Calculated properties

Compound & Symmetry & System & Functional & Cell volume per atom [Å³ per atom] & measured \\
\hline
Cs2AuCl & R-3m & - & SevenNet-0 (machine-learned potential) & 48.4 & - \\
IrNaF$_{6}$ & R$\bar{3}$m, rhombohedral & - & HSE06 & 14.2 & - \\
BAl6N6As & R3m & - & HSE06 & 11.3 & - \\
AlGa$_{5}$P$_{4}$Sb$_{2}$ & Pmm2, orthorhombic & biaxially strained by -1.5% in the (001) plane & HSE06 & 22.6 & - \\
InCu$_{2}$Co & P4/mmm, tetragonal & - & LDA & 12.6 & - \\
Al$_{3}$Rh$_{2}$Mn & P4/mmm, tetragonal & - & r2SCAN & 13.4 & - \\
AlSrN & P4/nmm, tetragonal & - & HSE12s & 18.6 & - \\
Sc2TeS & P63/mmc & - & PBEsol & 20.2 & - \\
NbLa$_{2}$KO$_{6}$ & C2/m, monoclinic & - & PBE0 & 15.7 & - \\
Zn5S4Te & P3m1 & -1% uniaxial strain along [1-100] & HSE06 & 21.6 & - \\
CsNO$_{3}$ & R3m, rhombohedral & - & SevenNet-0 (machine-learned potential) & 22.4 & CsNO3 (P31): volume 17.70 Å³/atom (diffraction) \\
AlIrBe$_{4}$ & F$\bar{4}$3m, cubic & - & MS2 & 9.4 & - \\